First-principles data

crystal, space group, system, method, result, experiment
cubic RuTe2 (100) surface, -, -, r²SCAN+rVV10, E_vac − E_VBM 5.08 eV, -
V47WN24, "Cm, no. 8", -, r2SCAN meta-GGA, mass per unit volume 6.48 g/cm^3; energy above the lowest-energy combination of other phases 11 meV per atom; cohesive energy Ec 5.83 eV/atom; DOS(EF) 0.53 per eV per atom, -
Ca2Pd2Al, "C2/c, no. 15", -, DFT-LDA, bulk modulus K 75 GPa, -
MnPt4Cu3, "I4/mmm, no. 139", -, r2SCAN meta-GGA, bulk modulus K 204 GPa, -
Mg3TeSe2, "Cmc21, no. 36", -, HSE06 hybrid DFT, calculated minimum direct band gap 3.44 eV; calculated band gap with SOC 3.25 eV, -
hexagonal MnInO3, "P63cm, no. 185", -, r2SCAN meta-GGA, bulk modulus K 187 GPa, -
Ca2BiScO6, "P21/c, no. 14", -, HSE06 hybrid DFT, calculated bandgap energy 3.92 eV, -
CdZn2Te3, "Cc, no. 9", -, DD-RSH-CAM with spin-orbit coupling, calculated bandgap energy 2.16 eV, -
Nb5Re, "Cmmm, no. 65", -, r2SCAN meta-GGA, E_form -0.14 eV/atom, -
Pb3Zn3V2TeO14, P321, -, r2SCAN meta-GGA, mean atomic volume 14.6 A^3/atom, "volume = 14.47 Å³/atom (293 K, diffraction)"
Zr(HPO3)2, "P-3m1, no. 164", -, r²SCAN+D4, E_form -2.33 eV/atom, -
La2WO4(TeO3)2, "C2/c, no. 15", -, r²SCAN+rVV10, magnetic moment per atom 0.00 μ_B/atom, -
Ta8B11, "Cmcm, no. 63", -, r2SCAN meta-GGA, bulk modulus K 310 GPa, -
LiTlCdSe3, Cm, -, r²SCAN+rVV10, bulk modulus K 38 GPa, -
In4As3P, "Pmm2, no. 25", -, r2SCAN meta-GGA, magnetic moment per atom 0.00 μ_B/atom, -
Hf2In, I4/mcm, (111) surface, r2SCAN meta-GGA, electron work function 4.00 eV, -